Compound, Space group, Method, Remark, Top optical phonon [cm-1], experiment
Ba2ZrWO6, I4/mmm, r²SCAN+U, has imaginary modes; without LO-TO splitting, 793, -
monoclinic NaPdZr₂F₁₁ (sodium palladium zirconium fluoride), No. 12, r2SCAN meta-GGA, has imaginary modes; without LO-TO splitting, 620, -
tetragonal Na₂Bi₅AuO₁₁ (sodium bismuth gold oxide), No. 127, r2SCAN meta-GGA, has imaginary modes; without LO-TO splitting, 959, -
cubic AuIn₅S₈ (gold indium sulfide), No. 216, r2SCAN meta-GGA, without LO-TO splitting, 367, -
rhombohedral PbBi₂Po₂S₂, No. 166, r²SCAN+rVV10, without LO-TO splitting, 229, -
orthorhombic CaIn₂O₄ (calcium indium oxide), No. 62, r2SCAN meta-GGA, without LO-TO splitting, 656, -
YPt2In, P63/mmc, r2SCAN meta-GGA, without LO-TO splitting, 177, -
8H-BaMnO₃, No. 194, r²SCAN+U, without LO-TO splitting, 725, "BaMnO3 (P63mc): highest zone-centre phonon 660 cm⁻¹ (single crystal, 295 K, Raman)"